Calculated properties

At the HSE06@PBE level, a two-dimensional (2D) nanosheet of InGaSeTe in R3m, #160 (1L) (remark: doubtful) shows an ionization potential of 5.80 eV.
According to LDA, a neutral Te-on-As antisite in a sheet of As2Te3 (30-atom cell) (remark: doubtful) has an ionization potential of 4.56 eV.
According to LDA, In<sub>3</sub>Ga<sub>2</sub>P<sub>3</sub>As<sub>2</sub>(11-20) in R3m, #160 (6.1 Å thick) has an ionization potential of 5.27 eV.
According to PBEsol, stannic oxide(0001) in P3<sub>2</sub>21, #154 (8.4 Å thick) has an ionization potential of 7.43 eV. In the lab, SnO2 (rutile, P42/mnm) shows an ionisation energy of 8.5 eV.